{"formula": "W3MoO12", "sg": "Pmmm", "xc": "r²SCAN", "theoretical energy band gap [eV]": 0.68}
{"formula": "tetragonal Sr₃Sc₂O₅Te", "sg": "P4/mmm", "xc": "HSE06", "theoretical energy band gap [eV]": 3.16}
{"formula": "Ag2HgSiS2Se2", "sg": "C2", "xc": "HSE06", "theoretical energy band gap [eV]": 1.28}
{"formula": "tetragonal La₂LuAlO₆", "sg": "I4/m", "xc": "HSE06", "theoretical energy band gap [eV]": 4.75}
{"formula": "trigonal HgMnSeTe", "sg": "P3m1", "xc": "PBEsol", "theoretical energy band gap [eV]": 0.00}
{"formula": "rhombohedral TiMoN₂", "sg": "R3̄m", "xc": "LDA (VWN)", "theoretical energy band gap [eV]": 0.00}
{"formula": "orthorhombic ZrPdSi", "sg": "Pnma", "case": "+3% equibiaxial strain in (001)", "xc": "HISS", "theoretical energy band gap [eV]": 0.00}
{"formula": "orthorhombic SrNbNO₂", "sg": "Ima2", "xc": "HSE06", "theoretical energy band gap [eV]": 2.73, "measured": "SrNbNO2 (alloy, I4/mcm): band gap = 1.9 eV (optical absorption edge)"}
{"formula": "triclinic Sr₂Pb₄O₄BrCl₃", "sg": "P1", "case": "-1% equibiaxial strain in (001)", "xc": "HSE06", "theoretical energy band gap [eV]": 3.29}
{"formula": "cubic Pb₆SnO₈", "sg": "Fm3̄m", "xc": "PBEsol", "theoretical energy band gap [eV]": 0.00}
{"formula": "orthorhombic Ca₂CuO₃", "sg": "Immm", "xc": "HSE06", "theoretical energy band gap [eV]": 0.00, "measured": "band gap = 1.7 eV (electron spectroscopy)"}
{"formula": "monoclinic C₁₄H₁₈Ag₂Cl₄N₂", "sg": "C2/m", "case": "-3% equibiaxial strain in (001)", "xc": "HSE06+D3", "theoretical energy band gap [eV]": 1.39}
{"formula": "chalcopyrite CdSiAs₂", "case": "ε_[001] = -1%, uniaxial", "xc": "PBEsol", "theoretical energy band gap [eV]": 0.59, "measured": "unstrained CdSiAs2 (I-42d): band gap = 1.55 eV"}
{"formula": "tetragonal NaAlTiSe₄", "sg": "I4̄", "xc": "CAM-B3LYP", "theoretical energy band gap [eV]": 5.31}
{"formula": "orthorhombic Ca₂Bi₂S₇", "sg": "Imma", "case": "at the lattice parameters of Sr₂Bi₂S₇", "xc": "r²SCAN", "theoretical energy band gap [eV]": 0.00}
{"formula": "triclinic C₁₀H₇N₃", "sg": "P1̄", "case": "+2.4% equibiaxial strain in (010)", "xc": "HSE12s", "theoretical energy band gap [eV]": 3.14}
{"formula": "SiBr3", "sg": "R-3", "xc": "mTASK", "theoretical energy band gap [eV]": 6.21}
{"formula": "monoclinic Cd₂TlAlCl₄", "sg": "Cm", "xc": "HSE06", "theoretical energy band gap [eV]": 0.00}
{"formula": "trigonal Cs₂LiVI₆", "sg": "P3̄m1", "case": "ε_[0001] = +1%, uniaxial", "xc": "MS0", "theoretical energy band gap [eV]": 0.00}
{"formula": "tetragonal Lu₃O₄At", "sg": "P4/mmm", "xc": "HSE06", "theoretical energy band gap [eV]": 2.76}
{"formula": "NaBrF2", "sg": "R-3m", "xc": "PBEsol+D3", "theoretical energy band gap [eV]": 1.36}
{"formula": "C4H12Br2CuN20", "sg": "P4nc", "xc": "HISS", "theoretical energy band gap [eV]": 4.23}
{"formula": "monoclinic VTeS", "sg": "P2/m", "case": "ferromagnetic configuration", "xc": "r²SCAN", "theoretical energy band gap [eV]": 0.00}
{"formula": "trigonal In₂Zn₂O₅", "sg": "P3̄m1", "case": "at the lattice parameters of Sc₂Zn₂O₅", "xc": "HSE06", "theoretical energy band gap [eV]": 2.54, "measured": "In2Zn2O5 (phase not stated): band gap = 2.9 eV (3.6e+20 carriers per cm³)"}
{"formula": "orthorhombic BaLuCuTe₃", "sg": "Cmcm", "xc": "HSE06", "theoretical energy band gap [eV]": 1.23}
{"formula": "orthorhombic Mg₂Au₂Ga", "sg": "Immm", "case": "+1% equibiaxial strain in (010)", "xc": "BLYP", "remark": "doubtful: it relaxed to a cell whose proportions differ from the given one's by over 8%", "theoretical energy band gap [eV]": 0.00}
{"formula": "cubic PbCa₃O₄", "sg": "Pm3̄m", "xc": "r²SCAN", "theoretical energy band gap [eV]": 1.15}
{"formula": "Sn3SiS4Se4", "sg": "P2/m", "xc": "mBJ", "theoretical energy band gap [eV]": 1.41}
{"formula": "NiAs-type BaO", "case": "-3% equibiaxial strain in (101̄0)", "xc": "AM05", "theoretical energy band gap [eV]": 2.31, "measured": "unstrained BaO (rocksalt, Fm-3m): band gap = 4.0 eV"}
{"formula": "orthorhombic TaVPt₄Ni₂", "sg": "C222", "xc": "r²SCAN", "theoretical energy band gap [eV]": 0.00}
{"formula": "monoclinic Li₂CuPS₄", "sg": "Pc", "case": "at the lattice parameters of Li₂CuSbS₄", "xc": "PBEsol", "theoretical energy band gap [eV]": 1.92}
{"formula": "Sn2S3Te", "sg": "P3m1", "case": "-1.5% uniaxial strain along [1-100]", "xc": "PBEsol+D3(BJ)", "theoretical energy band gap [eV]": 0.00}